Calculated properties

sodium indium oxide Na5InO4 (Pmmn), (010)-oriented surface, film thickness 7.6 Å by DFT-LDA (remark: doubtful: it includes the strain energy of another functional's geometry) → surface energy 0.81 J/m2
L12 Pt3Ag (311) surface, film thickness 5.9 Å by DFT (PBEsol) → surface energy 2.00 J/m2
zirconium platinum silicide ZrPtSi (P-62m) by DFT (PBEsol) → bulk modulus 197 GPa
ordered Cd0.25Hg0.75Te (R3m), neutral missing Te atom (VTe) (site 3 of 4), supercell of 32 atoms by HISS → calculated widest gap near the Fermi level 0.884 eV, calculated gap between filled and empty levels 0.884 eV
Ga5N2As2Sb (11-20) surface (R3m), film thickness 7.4 Å by TM (remark: doubtful: it includes the strain energy of another functional's geometry) → surface energy 0.14 J/m2
titanium indium nitride Ti2InN (R3m), (11-20)-oriented surface, film thickness 6.1 Å by HISS → density of states within about 0.2 eV of the Fermi level 0.358 states/eV per atom
rhombohedral WS2, two-dimensional crystal, 3L by HSEsol (remark: doubtful) → ionization energy 5.64 eV; vs experimental value: WS2 (R3m): ionisation energy 5.74 eV (film, 1 layer)
W3MoS6Se2 (Imm2), Cl at the Se position (ClSe), 1 of 4 replaced by DFT-LDA (remark: doubtful: it includes the strain energy of another functional's geometry) → substitution energy 0.50 eV
Ca2PtPd3Al4 (P-4m2), neutral Pd-on-Pt antisite, 40-atom cell, from the pure elements by r2SCAN meta-GGA → formation energy 0.63 eV
CsCl-type CoSi, Ga at the Si position (GaSi), 1 of 16 replaced by DFT (PBEsol) → lattice constant a 2.759 Å, mean distance from the doped site to its 8 nearest neighbours 2.460 Å, change in volume per atom 0.493 %
NbWS2Te2 (Cm) by TM (remark: doubtful: it includes the strain energy of another functional's geometry) → formation energy -0.68 eV/atom
YRh2Ga2, (100) film, about 8 Å thick (on the ordered crystal's own axes) by HSE06 hybrid DFT → work function 3.92 eV
lithium copper oxide Li2CuO2 (C2/m), Cd at the Li position (CdLi), 1 of 12 replaced by PBEsol+U (remark: doubtful: the moment doesn't fit the electron count, so bands are partly filled on this k-mesh) → net spin moment of the cell 4.325 μB, largest spin moment on one atom 0.586 μB
ordered In0.25Ga0.75S (Cm) by rev-vdW-DF2 → density 4.112 g/cm³, mean distance to the nearest neighbour 2.371 Å, lattice constant a 31.87 Å, lattice constant b 3.669 Å, lattice constant c 6.374 Å, β of the conventional cell 101.5 °
Fe-Co-Ni compound FeCoNi3 (I4mm), (110)-oriented surface, film thickness 5.2 Å by r2SCAN meta-GGA → work function 4.67 eV
Mg-Ti-Pd-In compound MgTiPdIn (P4mm), Co at the Pd position (CoPd), 25% Co substitution by r2SCAN meta-GGA → lattice constant a 3.089 Å, lattice constant c 7.514 Å, mean distance from the doped site to its 12 nearest neighbours 2.807 Å, change in volume per atom -1.168 %